Simulation summary

Crystal, Space group, Case, Method, Remark, Result, lab value
cubic Ni, "Im-3m, no. 229", -, LDA, -, magnetization M 0.43 Bohr magnetons per atom, "Ni (bcc, Im-3m): saturation moment per atom = 0.52 μB (film, grown on GaAs(100), thickness up to 3.5 nm)"
orthorhombic Ru₁₁MnC₄, "Amm2, no. 38", -, PBE, -, a-axis lattice constant 15.19 Å; b-axis length 2.757 Å; cell parameter along the c axis 8.932 Å, -
InGe₂SbS₅, -, "sheet, strained +2.4% along both in-plane axes", r2SCAN, -, total energy per atom referenced to zero strain 9.824 meV per atom; mean in-plane stress (σ_xx + σ_yy)/2 (negative in compression) 4.409 N/m, -
monoclinic In₄S₃Se₃, "P2/m, no. 10", biaxially strained by -3% in the (001) plane, r2SCAN+D3(BJ), -, total energy per atom referenced to zero strain 19.91 meV per atom; mean in-plane normal stress in the tension-positive convention -4.547 GPa, -
monoclinic Ga₃In₅Te₃Se₅, "Cm, no. 8", uniaxial strain ∥ [010]: -1%, PBE+D3(BJ), doubtful: the gap is so narrow that the bands may be inverted, hole conductivity effective mass (directional harmonic mean) 0.087 mₑ, -
orthorhombic VNb₃CN₃, "Pmm2, no. 25", uniaxial strain ∥ [010]: +1%, PBE, -, longest Nb–X distance (X = first-shell neighbor) 2.262 Å; average transverse strain -0.225 %, -
cubic SnPb, "F-43m, no. 216", -, PBEsol, -, D(E) averaged from about 0.2 eV below to about 0.2 eV above E_F 0.188 states/eV per atom; average v_F 8.030 10⁵ m/s, -
orthorhombic GeTaCSn, "Pmm2, no. 25", -, optB88-vdW, -, D(E) averaged from about 0.2 eV below to about 0.2 eV above E_F 0.605 states/eV per atom; average v_F 4.555 10⁵ m/s, -
hexagonal Ni₃Mn₃AsP₂, "P-62m, no. 189", -, PET-OMat-S (machine-learned potential), not the ground state; without LO-TO splitting, highest Γ-point phonon frequency 383 1/cm, -
CdBiO2Cl, P21/m, -, PBE+D3(BJ), -, shortest Cl–neighbor distance in the first coordination shell 2.536 Å; longest Cl–X distance (X = first-shell neighbor) 2.536 Å, -
cubic perovskite HfSrO₃, -, at p = 2 GPa, PBEsol, -, calculated VBM–CBM gap 3.69 eV, "HfSrO3 (cubic perovskite, Pm-3m) at ambient pressure: band gap = 6.1 eV"
trigonal SnSi₇C₈, "P3m1, no. 156", uniaxial strain ∥ [0001]: -1%, PBEsol, -, total energy per atom referenced to zero strain 1.743 meV per atom; uniaxial tensile stress (negative in compression) -5.084 GPa, -
cubic GaB₃P₄, "P-43m, no. 215", -, GFN1-xTB (tight binding), -, lowest zone-center optical phonon frequency (negative if imaginary) 131.8 1/cm, -
TiPtS4, P2/m, -, rev-vdW-DF2, doubtful, electron effective mass 0.40 mₑ, -
trigonal NbSi₃C₄, "P3m1, no. 156", -, PBEsol, -, D(E) averaged from about 0.2 eV below to about 0.2 eV above E_F 0.422 states/eV per atom, -
trigonal Sn₃Ge₅, "P3m1, no. 156", uniaxial strain ∥ [11-20]: +0.75%, PBEsol, -, a-axis lattice constant 4.225 Å; cell parameter along the c axis 14.01 Å; density 5.489 g/cm3; mean distance to the closest neighbouring atom 2.572 Å; shortest Ge–neighbor distance in the first coordination shell 2.500 Å; longest Ge–X distance (X = first-shell neighbor) 2.645 Å, -
HfSi2O6, C222, -, PET-OMat-S (machine-learned potential), -, mean atomic volume 17.2 Å³ per atom, -
SnGe, F222, -3.6% biaxial strain in the (100) plane, SCAN, -, D(E) averaged from about 0.2 eV below to about 0.2 eV above E_F 0.384 states/eV per atom, -
ZrSnO4, Cmmm, -, TASK, -, electron effective mass 0.42 mₑ, -
trigonal GaInP₂, "P3m1, no. 156", at p = 6 GPa, SevenNet-l3i5 (machine-learned potential), -, mean atomic volume 21.7 Å³ per atom, -
rock salt RbBr, -, -, revTPSS, -, hole conductivity effective mass (directional harmonic mean) 1.621 mₑ, -
Pb2ZnSe3, P3m1, -, HSE06@PBE, -, calculated minimum direct band gap 1.777 eV, -
monoclinic Mn₂SSe, "C2/m, no. 12", uniaxial strain ∥ [001]: +0.8%, HSE06, -, calculated VBM–CBM gap 2.30 eV, -
tetragonal ZnSn₂O₃, "P4mm, no. 99", -, HSE06@PBE, -, calculated VBM–CBM gap 1.81 eV, -
cubic PdPtSi, "P-43m, no. 215", -, PBE, -, enthalpy of formation -0.68 eV atom⁻¹, -
orthorhombic NiFe₄, "Fmmm, no. 69", biaxially strained by -2% in the (001) plane, MACE-MPA-0 (machine-learned potential), -, total energy per atom referenced to zero strain 10.41 meV per atom; mean in-plane normal stress in the tension-positive convention -7.316 GPa, -
hexagonal SiO₂, "P6₃22, no. 182", -, non-SCC DFTB (tight binding), -, mean atomic volume 14.7 Å³ per atom, SiO2 (P3221): volume = 12.56 Å³/atom (diffraction)
rhombohedral Pt₃AlAgO₈, "R3m, no. 160", biaxially strained by +1% in the (0001) plane, PBE, -, calculated minimum direct band gap 1.121 eV, -
trigonal Pb₂Na₅O₆, "P-31m, no. 162", -, LDA, -, mean atomic volume 15.5 Å³ per atom, -
Sn3Si2C3, P3m1, -, rev-vdW-DF2, doubtful: it includes the strain energy of another functional's geometry, enthalpy of formation 0.59 eV atom⁻¹, -
CuInSSe, P3m1, -, PBE+D3(BJ), -, mean atomic volume 22.9 Å³ per atom, -
monoclinic InB₄AlSb₆, "Cm, no. 8", -, PBE, -, D(E) averaged from about 0.4 eV below to about 0.4 eV above E_F 0.112 states/eV per atom, -